Computed values

fluorite-type LuH2, at 8 gigapascals by r2SCAN => electron-phonon resistivity at 300 K 11.9 μΩ·cm [experimental value: LuH2 (cubic fluorite, Fm-3m) at ambient pressure: resistivity 9.3 μΩ cm (295 K, four-probe resistivity)]
hcp Os, at 3 gigapascals by r2SCAN => electron-phonon resistivity at 300 K 7.1 μΩ·cm [experimental value: Os (hexagonal close packed, P63/mmc) at ambient pressure: resistivity 9.5 μΩ cm (293 K)]
ZrS (P4/nmm) by PBEsol => electron-phonon resistivity at 300 K 39.6 μΩ·cm
TaZr2TiN4 (tantalum zirconium titanium nitride) (No. 123) by PBEsol => electron-phonon resistivity at 300 K 25.0 μΩ·cm
hcp Mg, ε_biax = +1.5% in the (0001) plane by PBEsol => electron-phonon resistivity at 300 K 4.1 μΩ·cm [experimental value: unstrained Mg (hcp, P63/mmc): resistivity 4.45 μΩ cm (polycrystal, 293 K)]
fcc Ir (Fm-3m), +1.8% shear strain between [001] and [110] by PBEsol => electron-phonon resistivity at 300 K 4.4 μΩ·cm [experimental value: unstrained Ir (Fm-3m): resistivity 5.3 μΩ cm (298 K, near room temperature)]
Ag, ε_biax = -2% in the (001) plane by r2SCAN => electron-phonon resistivity at 300 K 1.7 μΩ·cm [experimental value: unstrained Ag (Fm-3m): resistivity 1.59 μΩ cm (bulk)]
Nb-W-Co compound NbWCo6 (No. 187) by PBEsol => electron-phonon resistivity at 300 K 14.5 μΩ·cm
beta-Sn, +2.4% biaxial strain parallel to (001), zero out-of-plane strain by PBEsol => electron-phonon resistivity at 300 K 12.0 μΩ·cm [experimental value: unstrained Sn (β (white tin), tetragonal, I41/amd): resistivity 11.5 μΩ cm (293 K)]
LaRu2Si2 (lanthanum ruthenium silicide) (No. 139), in the unit cell of LaNi2Si2 by PBEsol => electron-phonon resistivity at 300 K 13.4 μΩ·cm
AlB2-type NbB2 (No. 191), ε = +1% along [0001], all other strain components zero by PBEsol => electron-phonon resistivity at 300 K 9.1 μΩ·cm [experimental value: unstrained NbB2 (AlB2 type, P6/mmm): resistivity 32 μΩ cm (298 K)]
PtCuAl3 (P3m1), on the lattice of CoCuAl3 by PBEsol => electron-phonon resistivity at 300 K 6.7 μΩ·cm
CaRu2P2 (calcium ruthenium phosphide) (No. 139) by PBEsol => electron-phonon resistivity at 300 K 15.4 μΩ·cm
IrO2 (P42/mnm), +2.4% biaxial strain in the (001) plane by PBEsol => electron-phonon resistivity at 300 K 9.5 μΩ·cm [experimental value: unstrained IrO2 (rutile, P42/mnm): resistivity 49 μΩ cm (300 K)]
fluorite-type AuIn2, at 4 gigapascals by PBEsol => electron-phonon resistivity at 300 K 6.3 μΩ·cm [experimental value: AuIn2 (Fm-3m) at ambient pressure: resistivity 6.3 μΩ cm (273 K)]
Nb2InC MAX phase (P63/mmc) by r2SCAN => electron-phonon resistivity at 300 K 24.3 μΩ·cm
rock-salt YS (Fm-3m), +0.8% biaxial strain in the (001) plane by PBEsol => electron-phonon resistivity at 300 K 21.3 μΩ·cm
Ta-Ru-Co compound TaRuCo2 (No. 123) by PBEsol => electron-phonon resistivity at 300 K 16.3 μΩ·cm
β1-Ni3Si by PBEsol (remark: doubtful) => electron-phonon resistivity at 300 K 36.2 μΩ·cm [experimental value: resistivity 93 μΩ cm (293 K)]
LuIn3 (Pm-3m) by PBEsol => electron-phonon resistivity at 300 K 11.9 μΩ·cm [experimental value: resistivity 13.6 μΩ cm (AuCu3 type, single crystal, 300 K, four-probe dc)]
ScSe (scandium selenide) (No. 194) by r2SCAN => electron-phonon resistivity at 300 K 35.4 μΩ·cm
cubic Laves phase CaPd2 by PBEsol => electron-phonon resistivity at 300 K 19.0 μΩ·cm
V (Im-3m), +0.5% uniaxial strain along [001] by r2SCAN (remark: doubtful) => electron-phonon resistivity at 300 K 30.0 μΩ·cm [experimental value: unstrained V (bcc, Im-3m): resistivity 20.1 μΩ cm (300 K, recommended, pure, corrected for thermal expansion)]
NiAs-type SnCu, at 6 gigapascals by PBEsol => electron-phonon resistivity at 300 K 4.7 μΩ·cm